Simulation summary

Task: estimate the PBE result for ordered Mg0.75Zn0.25O in Pm-3m (-0.8% isotropic strain within the (001) plane) (remark: without LO-TO splitting).
Answer: top optical phonon 519 cm-1

Task: estimate the PBEsol result for CoCu3 in Pmm2.
Answer: density 9.321 g/cm³, mean distance to the nearest neighbour 2.447 Å, lattice constant a 2.447 Å, lattice constant b 4.136 Å, lattice constant c 4.394 Å and mean distance from the Cu site to its 12 nearest neighbours 2.506 Å

Q: What does optB88-vdW give for β-quartz GeO2 in P6222 (under 4 GPa pressure) (remark: doubtful)?
A: The hole mass (harmonic mean over directions) is 2.467 m_e.

Q: What does rev-vdW-DF2 give for ordered Mg0.5Zn0.5Cl2 in P-4m2 (ε_[110] = -1%, uniaxial)?
A: The energy relative to the unstrained cell is 0.097 meV/atom and the uniaxial stress, positive in tension is -0.112 GPa.

Q: What does SevenNet-0 (machine-learned potential) give for Ta5Hf2C7 in I4/mmm (ε_[110] = +3%, uniaxial)?
A: The energy relative to the unstrained cell is 15.96 meV/atom and the uniaxial stress, positive in tension is 14.35 GPa.

Q: What does MACE-MPA-0 (machine-learned potential) give for Ta2ScYO8 in P2 (ε_[100] = -1.5%, uniaxial)?
A: The energy relative to the unstrained cell is 1.328 meV/atom and the uniaxial stress, positive in tension is -2.201 GPa.

Q: What does PBE+D3(BJ) give for CaRb2H2Cl2 in P4/mmm?
A: The density is 2.424 g/cm³, the mean distance to the nearest neighbour is 2.677 Å, the lattice constant a is 4.557 Å, the lattice constant c is 9.365 Å and the mean distance from the Rb site to its 8 nearest neighbours is 3.237 Å.

Task: estimate the r2SCAN result for AgRbCl2 in P-3m1.
Answer: mean electron mass 0.38 m_e

Q: What does PBEsol give for a two-dimensional structure of Mg2H2O3?
A: The ionization energy is 3.7 eV.

Q: What does PBEsol give for SnHf3 in Fm-3m?
A: The volume is 21 Å³/atom.

Task: estimate the PBEsol result for TaHf2GeO8 in Pmm2 (under 3 GPa pressure).
Answer: longest distance from O to its first shell of neighbours 2.631 Å and change in volume -1.652 %

Q: What does PBEsol give for Pt2CoFe in I-4m2?
A: The calculated band gap is 0.0 eV.

Q: What does PET-OMat-S (machine-learned potential) give for Pt3Hg3Sn2 in Pm?
A: The shear modulus (Hill average) is 16.62 GPa and the Young's modulus (Hill average) is 46.54 GPa.

Task: estimate the r2SCAN+rVV10 result for GaBN2 in Pmm2 (under 1.5 GPa pressure).
Answer: volume 11 Å³/atom

Q: What does PBE give for BiLaPb2O6 in P4/mmm?
A: The volume is 18 Å³/atom.

Q: What does HSE06@PBE give for Al2GaN3 in Cm (+0.75% isotropic strain within the (010) plane)?
A: The calculated band gap is 4.6 eV.
In the lab, Al2GaN3 (alloy, P63mc) shows a band gap of 4.87 eV (film, optical transmittance and reflectance).